Calculated properties

| Formula | Space group | System | Theory | V/N [Å³ per atom] | measured |
|---|---|---|---|---|---|
| ZnAl3 | C2/m | - | BEEF-vdW | 16.2 | - |
| cubic CuPdSc$_{2}$ | Fm-3m | - | AM05 | 17.0 | - |
| orthorhombic O$_{4}$PtSr$_{2}$ | Cmmm | - | r²SCAN | 16.9 | - |
| NbCuAg | P63/mmc | - | PBEsol | 15.0 | - |
| cubic AlB$_{3}$N$_{4}$ | P-43m | uniaxially strained by -1.5% along [111] | PBEsol | 6.9 | - |
| rhombohedral AsCaIZn | R-3m | - | PBEsol+D3(BJ) | 25.0 | - |
| rhombohedral Ca$_{2}$CuPt$_{3}$ | R-3m | - | r²SCAN | 18.0 | - |
| orthorhombic ordered Ga$_{0.2}$Al$_{0.8}$N | Immm | uniaxially strained by -3% along [010] | PET-OMat-S (machine-learned potential) | 8.6 | - |
| orthorhombic InS | Pnnm | - | PBEsol | 23.1 | volume 23.29 Å³/atom (diffraction) |
| trigonal HfLaO$_{6}$Sb | P312 | - | vdW-DF-cx | 14.6 | - |
| YAg | P63/mmc | - | r²SCAN | 26.8 | YAg (Pm-3m): volume 23.70 Å³/atom (diffraction) |
| rhombohedral Cl$_{6}$GeK$_{2}$Zn | R3 | +3% isotropic strain within the (10-10) plane | B3LYP | 36.8 | - |